DFT results

r2SCAN meta-GGA predicts that LaPd2Ge2 (I4/mmm) (+3% strain along the [100] axis, no transverse cell relaxation) has an average nearest-neighbor distance of 2.699 Å, a minimum first-shell distance around La of 3.328 Å and a first-shell La bond distance (max.) of 3.414 Å.

When unstrained GaS (P63/mmc) is measured, the band gap is 2.5 eV. PBE+D3(BJ) predicts that β-GaS (+2% (0001) biaxial strain, out-of-plane dimension fixed) has a theoretical electronic band gap of 1.19 eV.

r²SCAN+rVV10 predicts that ZnBi2SnO6 (Cm) has an electron band mass of 0.57 m₀.

GGA-PBE gives Ba2ZrPbO6 (Fm-3m) ((111) plane strained biaxially by +1.5%) a theoretical electronic band gap of 2.11 eV.

MACE-MPA-0 (machine-learned potential) gives cubic perovskite SrRuO3 an E − E(I4/mcm) of 29.07 meV per atom.

MS2 gives SnSi2 (P3m1) (remark: doubtful) a DOS within ~0.4 eV of EF of 0.120 states/eV per atom.

MACE-MPA-0 (machine-learned potential) gives Sr2OsO2S2 (Imm2) (remark: without LO-TO splitting) a maximum zone-center phonon frequency (no LO-TO splitting) of 601 cm⁻¹.

SevenNet-0+D3(BJ) (machine-learned potential) predicts that Cd2ZnTe3 (Imm2) has a V/N of 32.4 Å^3/atom.

r2SCAN meta-GGA predicts that KSrZrNbO6 (P4/nmm) has a relative energy E_rel (reference: F-43m ordering) of 28.52 meV per atom.

MACE-MPA-0 (machine-learned potential) predicts that MnFePtNi5 (P4/mmm) has a lowest zone-centre optic mode frequency (negative when imaginary) of 114.5 cm⁻¹.

When Ga2AlN3 (alloy, P63mc) is measured, the band gap is 4.09 eV (film, photoluminescence peak). HSE06@PBE gives Ga2AlN3 (Cm) (+3% uniaxial deformation along [100]) a theoretical direct band gap of 3.642 eV.

MACE-MPA-0 (machine-learned potential) gives KScSn2O6 (Amm2) a lowest zone-centre optic mode frequency (negative when imaginary) of 57.51 cm⁻¹.

SevenNet-0 (machine-learned potential) predicts that CuFe (P-6m2) (remark: without LO-TO splitting) has a maximum zone-center phonon frequency (no LO-TO splitting) of 231 cm⁻¹.

optB86b-vdW gives a two-dimensional crystal of WS2 a work function φ of 5.77 eV.

GGA-PBEsol predicts that Pd4BC (I422) has a density of 10.72 g/cc, an average nearest-neighbor distance of 2.304 Å, a unit-cell edge length a of 5.306 Å, a unit-cell edge length c of 4.935 Å and an average Pd-site bond length (4 nearest neighbors) of 2.304 Å.

GGA-PBEsol predicts that W3Mn3B4 (Amm2) (+3% strain along the [001] axis, no transverse cell relaxation) has a net magnetic moment μ of 0.51 μB per atom.

revTPSS predicts that ordered Sn1.5Ge0.5C (P3m1) has a DOS within ~0.2 eV of EF of 0.254 states/eV per atom.

PBEsol+U predicts that a two-dimensional crystal of NiO8Cl2 (+1% in-plane biaxial strain) has a theoretical electronic band gap of 3.59 eV.

optB86b-vdW gives V8N5 (Cmmm) (remark: doubtful: it includes the strain energy of another functional's geometry) an enthalpy of formation of -1.08 eV per atom.

HSE06 hybrid DFT predicts that cristobalite-type AlPO4 (I-4) has a theoretical direct band gap of 7.440 eV.

r2SCAN meta-GGA gives BiInSb2Te6 (R3m) (P = 0.5 GPa) a DOS(EF) of 0.013 states/eV per atom.

GGA-PBE predicts that MnFe3Pd2Pt2 (P4mm) (on the lattice of MnFe3Pd2Ni2) has a net magnetic moment μ of 1.70 μB per atom.

GGA-PBE gives TbMo3Fe9 (Imm2) a V/N of 13.5 Å^3/atom.

r2SCAN meta-GGA predicts that BaLaZr2O6 (Fm-3m) (remark: doubtful) has a DOS within ~0.2 eV of EF of 0.405 states/eV per atom.

GGA-PBEsol predicts that a two-dimensional crystal of FeVSe2Te2 (in the FeVS2Te2 lattice) (remark: doubtful) has an average nearest-neighbor distance of 2.437 Å, a thickness between the outermost atoms of 3.446 Å and an average Se-site bond length (3 nearest neighbors) of 2.403 Å.

In the lab, WMoS4 (alloy, P63/mmc) shows a band gap of 1.4 eV (photoluminescence at ambient conditions). RPBE predicts that WMoS4 (P-3m1) has a theoretical electronic band gap of 0.82 eV.

r2SCAN meta-GGA gives La3InC (Pm-3m) (remark: doubtful: it includes the strain energy of another functional's geometry) an enthalpy of formation of -0.49 eV per atom.

WC predicts that GaAlO3 (Cm) has an electron band mass of 0.31 m₀.

GGA-PBE predicts that LaLuO3 (P-3m1) (remark: doubtful: it includes the strain energy of another functional's geometry) has an enthalpy of formation of -3.32 eV per atom.

GGA-PBEsol predicts that 3R-YCuO2 has an εs of 10.9.

When TiO2 (P42/mnm) is measured, the volume is 10.41 Å³/atom (diffraction). GGA-PBEsol predicts that TiO2(B) has a V/N of 11.8 Å^3/atom.

r2SCAN meta-GGA gives CuAgInSn (P3m1) a DOS within ~0.2 eV of EF of 0.367 states/eV per atom and a mean Fermi speed of 9.909 10⁵ m/s.